compound; symmetry; method; V/N [Å3/atom]; measured
Cd3F2Br3Cl; Fmm2, No. 42; optB88-vdW; 30.0; -
HfSnSiGeO8; I-4, No. 82; DFT (PBEsol); 10.1; -
HfZrGe2O8; I-4m2, No. 119; DFT (PBEsol); 11.6; -
In2Ga3AlAs6 (indium gallium aluminum arsenide); Cm, No. 8; DFT (PBEsol); 24.4; -
In4AlAs4Sb; I-4, No. 82; DFT (PBEsol); 28.1; -
SnSi2N4; Pm; DFT (PBEsol); 12.0; -
silicon; C2/m, No. 12; DFT (PBEsol); 20.8; Si (Fd-3m): volume = 20.02 Å³/atom (298 K, diffraction)
AlIn2GaTe4 (aluminum indium gallium telluride); I222, No. 23; DFT-LDA; 26.9; -
Ni3Fe intermetallic; I4/mmm, No. 139; DFT (PBE); 11.1; Ni3Fe (Pm-3m): volume = 11.14 Å³/atom (diffraction)
In4AlGaN6 (indium aluminum gallium nitride); Cm, No. 8; r2SCAN+D3(BJ)-ATM; 13.8; -
InGaNAs; Pm; DFT (PBE); 19.2; -
CoNiSi2; Pmc21; MACE-MPA-0 (machine-learned potential); 11.9; -